{"formula": "LaMnSbO6", "sg": "P312", "xc": "DFT-PBEsol", "volume [Å³/atom]": 13.1}
{"formula": "Al₃CuLu₂", "sg": "P3m1", "xc": "MACE-MPA-0 (machine-learned potential)", "volume [Å³/atom]": 19.3}
{"formula": "FeB", "sg": "Cmcm", "xc": "DFT-PBEsol", "volume [Å³/atom]": 7.7, "experimental value": "FeB (Pnma): volume 8.23 Å³/atom (300 K, diffraction)"}
{"formula": "B2 MgAu", "xc": "PET-MAD-S 1.6 (machine-learned potential)", "volume [Å³/atom]": 17.6, "experimental value": "volume 17.31 Å³/atom (diffraction)"}
{"formula": "GaCa₃N₃", "sg": "P4/mmm", "xc": "rev-vdW-DF2", "volume [Å³/atom]": 16.3}
{"formula": "TaNbWC2", "sg": "P2/m", "xc": "hybrid DFT (HSE06)", "volume [Å³/atom]": 12.2}
{"formula": "SnCdPSb", "sg": "I2₁2₁2₁", "xc": "DFT-PBEsol", "volume [Å³/atom]": 29.4}
{"formula": "Zn₂HgSeTe₂", "sg": "Imm2", "xc": "DFT (r2SCAN)", "volume [Å³/atom]": 28.7}
{"formula": "2H-WS2", "sg": "P63/mmc", "case": "+1.5% biaxial strain in the (0001) plane", "xc": "vdW-DF3-opt2", "volume [Å³/atom]": 18.3, "experimental value": "unstrained WS2 (P63/mmc): volume 17.68 Å³/atom (diffraction)"}
{"formula": "YTaO4", "sg": "I-4m2", "xc": "DFT (r2SCAN)", "volume [Å³/atom]": 14.7, "experimental value": "YTaO4 (P2/c): volume 12.21 Å³/atom (diffraction)"}
{"formula": "As₄Se₃", "sg": "R3̄m", "case": "under 1.5 GPa pressure", "xc": "MACE-MPA-0+D3(BJ) (machine-learned potential)", "volume [Å³/atom]": 21.7}
{"formula": "AlGa₅As₄Sb₂", "sg": "P3m1", "xc": "DFT (r2SCAN)", "volume [Å³/atom]": 24.8}